WCrO₄ (#65) by PBEsol (remark: doubtful: the cell's symmetry or starting geometry may have kept it from a lower structure) -> atomic volume 10 Å³ per atom
hafnium titanate (HfTiO₄) (#7), uniaxially strained by +1.5% along [001] by PET-OMat-S (machine-learned potential) -> atomic volume 11 Å³ per atom
HgCr2S4 (Fd-3m) by LDA -> atomic volume 18 Å³ per atom
HfSiC₂ (#186) by PBEsol -> atomic volume 13 Å³ per atom
HfZrNbN₃ (#107), (001) biaxial strain, ε = +0.8% by PBE -> atomic volume 12 Å³ per atom
YSc₂N₃ (#71), under an applied pressure of 2 GPa by rev-vdW-DF2 -> atomic volume 12 Å³ per atom
Al4P3N (P-43m) by r2SCAN -> atomic volume 17 Å³ per atom
lead telluride (PbTe) (#194) by PET-OMat-S (machine-learned potential) -> atomic volume 44 Å³ per atom [lab value: PbTe (Fm-3m): volume = 33.60 Å³/atom (diffraction)]
CaCdO₂ (#123) by SevenNet-l3i5 (machine-learned potential) -> atomic volume 15 Å³ per atom
GeTiO₃ (#99) by MACE-MPA-0 (machine-learned potential) -> atomic volume 13 Å³ per atom
Nd2NiO4 (I4/mmm) by PBE (remark: not the ground state) -> atomic volume 13 Å³ per atom [lab value: volume = 12.96 Å³/atom (diffraction)]
Sr₂LaFe₄O₈ (#65) by PBE+U -> atomic volume 14 Å³ per atom